Calculations on hexagonal CsNaS (P-6m2, no. 187) with SCAN yield a volume of 32 Å³/atom. When CsNaS (P4/nmm) is measured, the volume is 30.43 Å³/atom (diffraction). With PBEsol, we obtain for orthorhombic VWAuPt (Pmmm, no. 47) a volume of 15 Å³/atom. Calculations on cubic NaKSe (F-43m, no. 216) with r²SCAN+D3(BJ) yield a volume of 31 Å³/atom. When NaKSe (Pnma) is measured, the volume is 28.00 Å³/atom (diffraction). With r2SCAN, we obtain for cubic ZrPt$_3$B (Pm-3m, no. 221) a volume of 15 Å³/atom. With TM, we obtain for monoclinic Tl$_2$HfBr$_2$I$_4$ (C2/m, no. 12) a volume of 36 Å³/atom. Calculations on cubic RhCu$_2$Al (F-43m, no. 216) with MS-PBEl yield a volume of 13 Å³/atom. Calculations on HfMnAu4 (P4/mmm) with r2SCAN yield a volume of 18 Å³/atom. With PET-OMAD-S (machine-learned potential), we obtain for monoclinic PbCdSn$_2$Se$_4$ (P2/m, no. 10) a volume of 26 Å³/atom. With vdW-DF2, we obtain for Al2NP (P3m1) a volume of 16 Å³/atom. With GFN1-xTB (tight binding), we obtain for orthorhombic Al$_5$P$_2$As$_2$Sb (Imm2, no. 44) (at 2 GPa) a volume of 22 Å³/atom. With WC, we obtain for orthorhombic InGaPSb (Pmm2, no. 25) a volume of 27 Å³/atom. Calculations on trigonal Nb$_2$C (P-3m1, no. 164) (-1.2% uniaxial strain along [0001]) with HSE06 yield a volume of 14 Å³/atom. Calculations on NaAuC2 (P4/mmm) with HSE06 yield a volume of 19 Å³/atom. With rigid-ion Morse (force field), we obtain for cubic MnZn$_3$O$_4$ (P-43m, no. 215) a volume of 12 Å³/atom. Calculations on Al2SeSCl2 (Pm) with LDA yield a volume of 23 Å³/atom. With r²SCAN+SOC, we obtain for cubic LiMoOsAl (F-43m, no. 216) (+1.2% biaxial strain in the (001) plane) a volume of 14 Å³/atom.